Q: What does PBEsol give for the (010) surface of CaAg2ZnF8 [C2/m] (6.9 Å film) (remark: doubtful: the gap is so narrow that the bands may be crossed or inverted)?
A: The theoretical direct band gap is 0.122 eV.

Task: estimate the PBEsol result for Ga₄Si₂TeSe [I4̄, #82].
Answer: hole conductivity effective mass (directional harmonic mean) 0.132 m₀, arithmetic mean of the Voigt and Reuss shear moduli 32.20 GPa, E_Hill 81.87 GPa, frequency of the highest optical mode at Γ in the computed cell 407.6 cm^-1, mixing energy relative to Ga₂SiTe and Ga₂SiSe in the I4̄2d structure 7.655 meV/atom and Poisson's ratio νH in the Hill approximation 0.271

Q: What does PBEsol give for the (10-10) surface of ScMnGe [P-62m] (5.6 Å film)?
A: The specific surface energy is 2.1 J m⁻².

Q: What does HSE12 give for a 2D sheet of Sc₂CF₂?
A: The theoretical largest energy gap near the Fermi level is 2.175 eV and the theoretical energy of the lowest unoccupied state relative to the highest occupied state is 2.175 eV.

Q: What does r2SCAN give for a neutral niobium vacancy defect (Vac_{Nb}) (site 2 of 5) in TaNb₁₄Sn [P4/mmm, #123] (simulation box of 32 atoms)?
A: The mean outward NN displacement Δr around the defect is -0.119 Å and the maximum atomic displacement in the host lattice is 0.157 Å.

Task: estimate the PBEsol result for RbCdInCl₆ [P312, #149] (remark: doubtful).
Answer: hole conductivity effective mass (directional harmonic mean) 5.948 m₀

Q: What does HISS give for the (100) facet of La₃Mn₂N₅ [Immm, #71] (5.4 Å thick film) (remark: not the ground state)?
A: The maximum atom-resolved spin moment is 3.287 μ_B.

Task: estimate the r²SCAN+D3(BJ)-ATM result for TiGa2Al3 [P-4m2].
Answer: cell volume per atom 16 A^3/atom

Task: estimate the HISS result for the (101) facet of Ga₂SnBi₂ [I4/mmm, #139] (7.5 Å thick film).
Answer: theoretical band gap 0.0 eV

Q: What does r2SCAN give for the (010) facet of Au₂Al [Cmc2₁, #36] (4.4 Å thick film)?
A: The specific surface energy is 1.1 J m⁻².

Q: What does r2SCAN give for Zn substituting for Cu in ZrCuSiP [P4/nmm] (1 in 8)?
A: The D(E) averaged from about 0.4 eV below to about 0.4 eV above EF is 0.205 states/eV per atom.

Q: What does r²SCAN+rVV10 give for lead substituting for bismuth (Pb_{Bi}) in a sheet of SiBiTe₃ (substituted fraction x = 1/6) (remark: doubtful)?
A: The total spin moment per cell is 0.467 μ_B and the maximum atom-resolved spin moment is 0.030 μ_B.

Q: What does SOGGA11-X give for Li₅CrCl₈ [Cmmm, #65]?
A: The theoretical largest energy gap near the Fermi level is 6.359 eV, the theoretical energy of the lowest unoccupied state relative to the highest occupied state is 6.359 eV and the maximum atom-resolved spin moment is 2.988 μ_B.

Q: What does r2SCAN give for the (0001) facet of Sc₃S₂ [R3̄c, #167] (5.8 Å thick film)?
A: The specific surface energy is 1.2 J m⁻².

Q: What does PBEsol give for a neutral Cd-on-Zn antisite (site 2 of 3) in CdZn3Te4 [P1] (32-atom cell, from the pure elements)?
A: The ΔEf is 0.0 eV.

Q: What does LC-ωPBE give for neutral zinc on the cadmium site (Zn_{Cd}) (site 1 of 2) in Cd₃ZnO₄ [Cmmm, #65] (simulation box of 32 atoms)?
A: The theoretical largest energy gap near the Fermi level is 6.161 eV and the theoretical energy of the lowest unoccupied state relative to the highest occupied state is 6.161 eV.
When undoped Cd3ZnO4 (alloy, Fm-3m) is measured, the optical gap is 2.8 eV.

Task: estimate the BEEF-vdW result for the (110) surface of BaZnP [C2/m] (11.7 Å film) (remark: doubtful: it includes the strain energy of another functional's geometry).
Answer: specific surface energy 0.7 J m⁻²

Q: What does TASK give for the (101̄1) facet of Zn₂InSb₂ [P3̄m1, #164] (13.4 Å thick film)?
A: The D(E) averaged from about 0.2 eV below to about 0.2 eV above EF is 0.325 states/eV per atom.

Q: What does PBEsol give for aluminum substituting for zinc (Al_{Zn}) (site 5 of 5) in Cd₃Zn₅O₈ [P3m1, #156] (substituted fraction x = 1/15)?
A: The theoretical energy of the lowest unoccupied state relative to the highest occupied state is 0.000 eV.

Q: What does HSE06 give for I substituting for Se in KAcSeTe [R3m] (1 in 7)?
A: The theoretical largest energy gap near the Fermi level is 2.439 eV, the total spin moment per cell is 1 μ_B and the maximum atom-resolved spin moment is 0.044 μ_B.

Task: estimate the r2SCAN result for cadmium substituting for gallium (Cd_{Ga}) in Sc₄Ru₂GaSn [R3̄m, #166] (substituted fraction x = 1/4).
Answer: cell parameter a 4.696 Å, lattice parameter c 23.07 Å, mean dopant–neighbour distance over the 8 closest atoms 2.874 Å and change in average atomic volume 0.899 %

Task: estimate the r2SCAN result for GdCuCd [P-62m].
Answer: D(E) averaged from about 0.2 eV below to about 0.2 eV above EF 0.685 states/eV per atom, spin polarisation in the vicinity of the Fermi level 17.21 % and maximum atom-resolved spin moment 7.256 μ_B

Q: What does PET-OMat-S (machine-learned potential) give for the (010) facet of YbPd₂Si [Pnma, #62] (3.4 Å thick film)?
A: The specific surface energy is 1.7 J m⁻².

Task: estimate the r2SCAN result for the (112̄0) facet of BaMoSbO₆ [P312, #149] (8.1 Å thick film).
Answer: work function φ 7.1 eV